- Cu2GeSTeSe [P2_1]: r²SCAN theoretical minimum direct energy gap 0.280 eV
- Rb2OsO2F4 [C2/m], +2.25% shear strain between [010] and [100]: PBEsol theoretical minimum direct energy gap 1.189 eV
- ScAl3N4 [R3m], +1.5% biaxial strain in the (0001) plane: r²SCAN theoretical minimum direct energy gap 3.714 eV
- IrSF [P3m1], at 6 GPa: DD-PBE0 theoretical minimum direct energy gap 2.804 eV
- In4GaAsSb4 [R3m], at 6 GPa: HSE06 (remark: doubtful) theoretical minimum direct energy gap 0.245 eV
- SiP [P-3m1], +1% biaxial strain in the (0001) plane: revM06 theoretical minimum direct energy gap 3.886 eV; vs experiment: unstrained SiP (Cmc21): band gap = 1.71 eV
- Ga4Se3S5 [P1]: PBEsol theoretical minimum direct energy gap 0.985 eV
- Zn2Al3InO8 [R-3m]: r2SCAN+D3(BJ)-ATM theoretical minimum direct energy gap 3.665 eV
- KRbMgZn2Se4 [Cm]: r2SCAN+D4 theoretical minimum direct energy gap 2.572 eV
- Sn4HgSeTe4 [R3m]: HSE06 (remark: doubtful) theoretical minimum direct energy gap 0.769 eV
- ScGaO3 [R32]: HSE06 theoretical minimum direct energy gap 5.787 eV
- B3PAsSb [P3m1]: HSE06 theoretical minimum direct energy gap 2.267 eV